First-principles data

NiCo2Ti (P4/mmm), ε_biax = +1.6% in the (100) plane, all other strains zero / MACE-MPA-0 (machine-learned potential) / elastic strain energy 8.682 meV per atom / average of the two in-plane principal stresses (tension taken as positive) 7.055 GPa
tetragonal WO3 (P4/nmm), under uniaxial strain of +0.75% in the [001] direction / GGA-PBEsol (remark: doubtful) / m_h* (harmonic average over directions) 1.641 m0
Al2SeS (P63mc) / PBE+D3(BJ) / calculated minimum direct band gap 2.349 eV
RePtW2S8 (P3m1) / LDA (remark: doubtful: it includes the strain energy of another functional's geometry) / E_form -0.54 eV atom⁻¹
HfTiBr5Cl3 (P1), +3% biaxial strain in the (001) plane, other dimensions held / GGA-PBE / calculated minimum direct band gap 1.725 eV
Ni3Pt2Ge2Si3 (P3m1), under an applied pressure of 12 GPa / r²SCAN / ΔV/V_0 -7.574 %
W5Ta5N12 (P321), applied [11-20]–[1-100] shear of +3% / MACE-MPA-0 (machine-learned potential) / elastic strain energy 3.045 meV per atom / τ 2.979 GPa
TiHfSrBaO6 (P4/nmm) / LDA (remark: doubtful) / average electron effective mass 0.63 m0
zinc-blende AlP, (001) in-plane biaxial strain of -1% / HSE06@PBE / calculated minimum direct band gap 4.212 eV [measured: unstrained AlP (F-43m): smallest direct gap = 3.62 eV (experimental value from Madelung's handbook)]
orthorhombic perovskite TiBaO3, (001) in-plane biaxial strain of +3.6% / HSEsol / calculated E_gap 3.47 eV [measured: unstrained TiBaO3 (tetragonal, P4mm): band gap = 3.2 eV]
Nb / GGA-PBE / stiffness matrix element C44 15.50 GPa / Poisson's ratio (Voigt–Reuss–Hill average) 0.426 / longitudinal sound velocity v_l (polycrystalline) 4.911 km s⁻¹ / speed of sound (shear waves, polycrystal) 1.759 km s⁻¹ / Θ_D (elastic) 226.7 K [measured: C44 = 29.3 GPa (single crystal, 298 K), Poisson's ratio = 0.397 (293 K, isotropic aggregate), longitudinal speed of sound = 5068 m/s (293 K), transverse speed of sound = 2092 m/s (293 K), Debye temperature = 277 K (from elastic constants, T to 0 K)]
rock-salt TiN (Fm-3m), +3% biaxial strain in the (001) plane, other dimensions held / GGA-PBE / calculated E_gap 0.00 eV [measured: unstrained TiN (rock-salt (B1), Fm-3m): band gap = 0 eV (a metal, no gap)]
BaSrHf2O6 (P4/mmm), +2% biaxial strain in the (100) plane / PBE+SOC / calculated E_gap 3.48 eV
Y5Si3B (P63/mcm) / PET-MAD-S 1.6 (machine-learned potential) / volume per atom 22.6 A^3/atom
RuNa2O3 (C2/m) / GGA-PBE / volume per atom 11.6 A^3/atom [measured: RuNa2O3 (C2/c): volume = 11.30 Å³/atom (diffraction)]
Cu2La (P6/mmm) / WC / electronic DOS in a window of about ±0.2 eV centered on the Fermi energy 0.621 states/eV per atom / mean carrier speed at the Fermi energy 5.355 10⁵ m/s